Computed values

TaOsIrZn (space group P4$_{2}$/mmc)
functional: DFT-r2SCAN
incompressibility: 278 GPa

MoBe$_{2}$(001) surface (space group I4/mmm)
functional: DFT-r2SCAN
surface energy per unit area: 2.1 J/m2

Bi2ZnSnO8 (space group C2/c)
functional: DFT-r2SCAN
G-modulus: 62 GPa
Young's modulus: 164 GPa

Sr9Ir5O24 (space group R-3c)
functional: DFT-r2SCAN
formation energy per atom: -2.0 eV atom⁻¹

VSbI$_{2}$ (space group P-3m1)
functional: r²SCAN+rVV10
incompressibility: 20 GPa

HfZnAs$_{2}$ (space group I-42d)
functional: DFT-HSE06
theoretical minimum direct band gap: 1.99 eV

LiCuGa$_{2}$S$_{4}$ (space group I-4)
functional: DFT-r2SCAN
net magnetization: 0.0 μ_B/atom

RbLiSc2O4 (space group P63/mmc)
functional: DFT-HSE06
V/N: 12 Å^3/atom

(N$_{2}$)(N$_{2}$O$_{4}$) (space group P2$_{1}$/c)
functional: r²SCAN+rVV10
incompressibility: 7 GPa

Ag$_{2}$MgSnSe$_{4}$ (space group I-42m)
functional: r²SCAN+rVV10
V/N: 27 Å^3/atom

V-phase Sc$_{2}$AlSi$_{2}$(310) surface
functional: DFT-r2SCAN
WF: 3.9 eV

HfZrO4 (space group Cmmm)
functional: DFT-r2SCAN
volumetric mass density: 7.26 g cm⁻³
cohesive energy (E$_{coh}$): 7.62 eV atom⁻¹

Cs$_{2}$Cd$_{2}$O$_{3}$ (space group P2$_{1}$/c), O self-interstitial
functional: SCAN
Δμ$_{tot}$ of the cell upon incorporation of a single O atom: 0.00 μ_B

W$_{7}$TcSi$_{2}$ (space group P4/mmm)
functional: DFT-r2SCAN
net magnetization: 0.0 μ_B/atom

Ga$_{2}$AlGe$_{3}$As$_{3}$O$_{18}$ (space group P312)
functional: r²SCAN+rVV10
energy of the next band above the CBM at the same k-point, relative to the CBM: 1.74 eV
smallest separation ΔE$_{min}$ to the next band for near-edge hole states: 0.04 eV
hole effective mass in the lightest direction: 0.81 m_0
hole effective mass in the heaviest direction: 11.35 m_0
depth of the highest opposite-spin valence state below the valence band maximum: 0.00 eV
splitting between the top two valence bands at the VBM: 0.18 eV

BeF2 (space group R-3m)
functional: r²SCAN+rVV10
V/N: 19 Å^3/atom
measured: volume 19.94 Å³/atom (diffraction)

Cu$_{2}$TiF$_{6}$ (space group P4$_{2}$/mnm)
functional: DFT-r2SCAN
G-modulus: 11 GPa
Young's modulus: 33 GPa

MnIrTe$_{4}$ (space group P2/m)
functional: DFT-r2SCAN
remark: the magnetic order is undecided
maximum atomic magnetic moment μ$_{max}$: 4.03 μ_B
volume magnetization μ$_{0M}$: 0.28 T
absolute DOS spin polarization at E$_{F}$: 9 %
energy by which FM order is favored over the best competing order: 1 meV per magnetic atom

LiCdAlF$_{6}$ (space group P6$_{3}$22)
functional: DFT-HSE06
theoretical band gap E$_{g}$: 7.6 eV

Ti4SnSb3 (space group P63/mmc)
functional: DFT-r2SCAN
formation energy per atom: -0.5 eV atom⁻¹

Ga$_{24}$NbB$_{7}$N$_{32}$ (space group P1)
functional: DD-r²SCANH with spin-orbit coupling
theoretical band gap E$_{g}$: 2.0 eV

NaLi$_{3}$CaGd$_{4}$Mg$_{3}$Si$_{4}$O$_{16}$F$_{8}$ (space group C2)
functional: r²SCAN+U ΔSCF, scaled to measurement
estimated lowest 4f→5d absorption energy of Ce³⁺: 2.70 eV

Cu$_{3}$O$_{4}$ (space group P-1)
functional: r²SCAN+U+rVV10
formation energy per atom: -0.6 eV atom⁻¹

LiRh3Ga2 (space group Cmmm)
functional: DFT-r2SCAN
net magnetization: 0.0 μ_B/atom